orthorhombic LaCuInGa2 (space group Imm2, orthorhombic) / PET-OMat-S (machine-learned potential) / volume: 21.1 Å³/atom
orthorhombic Ga4SbAs3 (space group Cmc21, orthorhombic) / r2SCAN / volume: 24.2 Å³/atom
hexagonal SrRh6Sn3As (space group P-6m2, hexagonal) / PET-OMAD-S (machine-learned potential) / volume: 17.4 Å³/atom
monoclinic C14H24Ge2 (space group C2/m, monoclinic) / rVV10 / volume: 9.8 Å³/atom
orthorhombic Ga5PAs3Sb (space group Imm2, orthorhombic) / PBEsol / volume: 23.2 Å³/atom
monoclinic Al2SSe2 (space group Cc, monoclinic), -1% uniaxial strain parallel to [001] / HSE06 / volume: 24.3 Å³/atom
CaF2 (space group Fm-3m), +0.5% uniaxial strain along [111] / r2SCAN / volume: 13.4 Å³/atom; vs observed: unstrained CaF2 (Fm-3m): volume 13.59 Å³/atom (diffraction)
cubic Laves phase YCo2 (space group Fd-3m, cubic), biaxially strained by +1.6% in the (111) plane / MACE-MPA-0 (machine-learned potential) / volume: 15.6 Å³/atom; vs observed: unstrained YCo2 (Fd-3m): volume 15.65 Å³/atom (diffraction)
ScB4N5 (space group I-4) / PET-MAD-S 1.6+D3(BJ) (machine-learned potential) / volume: 7.1 Å³/atom
tetragonal TiTe (space group I41md, tetragonal) / PBEsol / volume: 20.3 Å³/atom; vs observed: TiTe (P63/mmc): volume 20.34 Å³/atom (diffraction)
CdHfO3 (space group R3), R3 order with 88% unlike pairs / HSE06 / volume: 12.9 Å³/atom
hexagonal AuNi4In (space group P-6m2, hexagonal) / PBEsol / volume: 13.1 Å³/atom